Computed values

| crystal | space group | case | theory | remark | result | measured |
|---|---|---|---|---|---|---|
| Sc2H2IBr3 | P3m1 | - | r²SCAN+D3(BJ) | - | electron band mass 1.77 mₑ | - |
| cesium silver fluoride CsAgF6 | R-3 | - | HSE06 | doubtful | direction-averaged hole mass m_h (harmonic mean) 6.276 mₑ | - |
| rubidium uranium fluoride Rb2UF6 | P-62m | - | PBEsol | - | D_calc 5.831 g/cm^3; mean nearest-neighbour (NN) spacing 2.403 Å; a-axis length 6.813 Å; cell length c 3.705 Å; Rb-site bond length averaged over the 9 nearest neighbours 2.875 Å | - |
| aluminum telluride Al2Te5 | C2/m | - | PBEsol | - | formation energy per atom -0.06 eV/atom | - |
| As2S2Se | R3m | +1% biaxial strain in the (0001) plane | HSE06+D3 | - | calculated minimum direct band gap 1.197 eV; direction-averaged hole mass m_h (harmonic mean) 0.485 mₑ; E_strained − E_unstrained 1.992 meV/atom; average in-plane stress (σ_xx + σ_yy)/2 (tensile > 0) 1.507 GPa | - |
| intermetallic LaCoZn3 | Pm-3m | - | AM05 | - | magnetization M 0.00 μB/atom | - |
| TeAsI | C2 | - | HSE06+D3 | - | D_calc 5.483 g/cm^3; mean nearest-neighbour (NN) spacing 2.733 Å; a-axis length 13.76 Å; unit-cell edge length b 8.187 Å; cell length c 9.736 Å; conventional unit cell angle β 133.3 deg | - |
| intermetallic Mn7Cr | I4/mmm | - | r²SCAN | doubtful | polycrystalline transverse sound velocity 3.746 km s⁻¹; Debye temperature derived from elastic moduli 524.0 K | - |
| post-perovskite MgSiO3 | - | - | MGGAC | - | median optical transition energy 15.14 eV | - |
| Pb3SiO | Pm-3m | - | SCAN+rVV10 | - | electronic DOS in a window of about ±0.2 eV centered on the Fermi energy 0.210 states/eV per atom | - |
| beryllium oxide BeO | P4_2/mnm | under biaxial strain of -0.5% in the (001) plane | PBE0@PBE | - | calculated electronic band gap 9.84 eV | unstrained BeO (wurtzite, P63mc): band gap 10.6 eV |
| Mg4Cd3Se5Te2 | R3m | - | SevenNet-l3i5 (machine-learned potential) | - | compression modulus 57 GPa | - |
| intermetallic IrCo5 | P-62m | - | vdW-DF-C09 | - | magnetization M 1.26 μB/atom | - |
| Li2MnCl4 | I-42m | - | LDA | - | formation energy per atom -1.53 eV/atom | - |
| niobium cobalt platinum germanide Nb4CoPt3Ge4 | Pm | - | PBEsol | - | formation energy per atom -0.58 eV/atom | - |
| Bi2O3 | P31c | -3.6% biaxial strain in the (0001) plane, other dimensions held | MACE-MPA-0 (machine-learned potential) | - | E_strained − E_unstrained 13.72 meV/atom; average in-plane stress (σ_xx + σ_yy)/2 (tensile > 0) -4.131 GPa | - |
| Mo3ReS6Te2 | Cm | at 6 GPa | LDA | - | electronic DOS in a window of about ±0.4 eV centered on the Fermi energy 0.249 states/eV per atom | - |
| intermetallic BaPdGa6 | P4/mmm | - | PBEsol | - | atomic volume 19.9 Å3/atom | - |
| platinum nickel germanide Pt2NiGe | Fmmm | - | PBEsol | - | atomic volume 13.7 Å3/atom | - |
| scandium gallium arsenide Sc5GaAs6 | P4/mmm | - | AM05 | - | electronic DOS in a window of about ±0.4 eV centered on the Fermi energy 0.252 states/eV per atom | - |
| MoRh | P4/mmm | -2.4% biaxial strain in the (001) plane, other dimensions held | r²SCAN | - | mean nearest-neighbour (NN) spacing 2.662 Å; minimum first-shell coordination distance d_min of Rh 2.662 Å; longest center-to-vertex distance in the Rh coordination polyhedron 2.708 Å | - |
| WCo2Al3 | P4/mmm | - | SCAN | - | calculated electronic band gap 0.00 eV | - |
| intermetallic NbTa5Mo6 | Immm | - | HSE12s | - | electronic DOS in a window of about ±0.4 eV centered on the Fermi energy 0.676 states/eV per atom | - |
| indium bismuth selenide In4Bi2Se9 | P-1 | - | rev-vdW-DF2 | doubtful | direction-averaged hole mass m_h (harmonic mean) 0.409 mₑ | - |